Compound	Symmetry	System	measured	Functional	Result
wurtzite-derived Mg2SbN3	Cmc21	-	-	DD-RSH-CAM with spin-orbit coupling	calculated bandgap 3.33 eV
Dy$_{2}$Ir$_{3}$Y$_{2}$	No. 199	-	-	r2SCAN, with independent particles	k (film, λ = 365 nm) 3.30; refractive index n of the film at 365 nm 2.31
MgSnSb2	I-42d	-	-	HSE06	smallest vertical energy difference, up to 5 eV, between the electron band and the next band near the conduction band edge in HSE06 0.11 eV
tetragonal zirconium oxysulfide	-	-	-	DD-r2SCANH with spin-orbit coupling	difference between the lowest direct and fundamental band gaps (E$_{dir}$ − E$_{g}$) in DD-r2SCANH 0.00 eV
matlockite (lead chlorofluoride)	-	-	volume 20.40 Å³/atom (diffraction)	r2SCAN	mean atomic volume 20.4 A^3/atom
Cr$_{2}$GeO$_{8}$Te	No. 65	-	-	r2SCAN+U	formation energy per atom -1.87 eV/atom
Ge$_{5}$Pt$_{3}$Y$_{2}$	No. 72	-	-	r2SCAN	density 10.03 g/cm3; energy relative to the most stable decomposition products 34 meV per atom; E$_{coh}$ per atom 5.28 eV/atom; density of states at the Fermi level 0.28 per eV per atom
GeSc$_{4}$Te$_{3}$	No. 221	spin-orbit: if heavy	-	the Boltzmann equation for a metal (r2SCAN, scaled by Ziman's formula, with PBEsol's spin-orbit correction)	phonon-limited resistivity at 77 K from the Ziman formula (r2SCAN, including any spin-orbit correction) 5.38 uOhm cm
Al$_{4}$CaW$_{2}$	No. 139	-	-	Eliashberg theory (on r2SCAN's linear response, with PBEsol's spin-orbit correction)	r2SCAN electronic specific heat coefficient γ, including any spin-orbit correction 10.53 mJ/(mol K²); anisotropic Migdal–Eliashberg critical temperature T$_{c}$ (r²SCAN, SOC-corrected where applicable) 0.0 K; electron-phonon coupling strength 0.29; superconducting transition temperature from isotropic Eliashberg theory 0.0 K; electron–phonon coupling constant times mean square phonon energy (r2SCAN, including any spin–orbit correction) 218 meV²; logarithmic moment ω$_{log}$ of the Eliashberg spectral function at the r2SCAN level, after any spin-orbit correction 22.6 meV
Ba$_{4}$Hf$_{3}$O$_{10}$	No. 139	wavelength: 355, thickness: 2000, diameter: 50, bias: 3, gap: HSE06, bands: hse06	-	HSE06, with r2SCAN's spin-orbit correction	calculated photodiode band gap 5.15 eV
Ag$_{5}$Pd$_{3}$	No. 166	-	-	rev-vdW-DF2	formation energy per atom -0.06 eV/atom
Li3Pd4Sn11	Amm2	-	-	r2SCAN	total magnetic moment per atom 0.00 μB per atom